{"compound": "trigonal Zn₂SeTe", "space_group": "P3m1, No. 156", "system": "neutral Zn vacancy defect (VZn) (next to 1 Se and 3 Te), (0001) biaxial strain ε = +3%, 36-atom cell, relative to the pure elements", "method": "WC", "remark": "doubtful: it includes the strain energy of another functional's geometry", "ΔE_f [eV]": 2.19}
{"compound": "rhombohedral diiron trioxide", "space_group": "R3̄c, No. 167", "method": "MACE-MPA-0 (machine-learned potential)", "volume [Å³/atom]": 10.9, "expt.": "volume 10.04 Å³/atom (diffraction)"}
{"compound": "NbWSSe3", "space_group": "P3m1", "method": "optB88-vdW", "N(E) within ~0.4 eV of E_F [states/eV per atom]": 0.394}
{"compound": "HfAl4NbC6", "space_group": "C2/m", "method": "MACE-MPA-0 (machine-learned potential)", "formation enthalpy [eV atom⁻¹]": 0.07}
{"compound": "hexagonal MoVS₂Se₂", "space_group": "P6̄m2, No. 187", "system": "neutral vanadium vacancy defect (Va_V), 24-atom supercell", "method": "rev-vdW-DF2", "average outward breathing displacement of the defect's nearest neighbours [Å]": 0.036, "maximum host-atom displacement Δr_max [Å]": 0.048}
{"compound": "monoclinic BiSb₃SeTe₅", "space_group": "Cm, No. 8", "method": "r2SCAN+D3(BJ)", "volume [Å³/atom]": 32.5}
{"compound": "TiVSi4", "space_group": "F222", "method": "SCAN", "N(E) within ~0.4 eV of E_F [states/eV per atom]": 0.328}
{"compound": "In2GaAl3P3As3", "space_group": "Cm", "system": "(010) surface, 6.1 Å film", "method": "PBEsol", "calculated energy band gap [eV]": 0.41}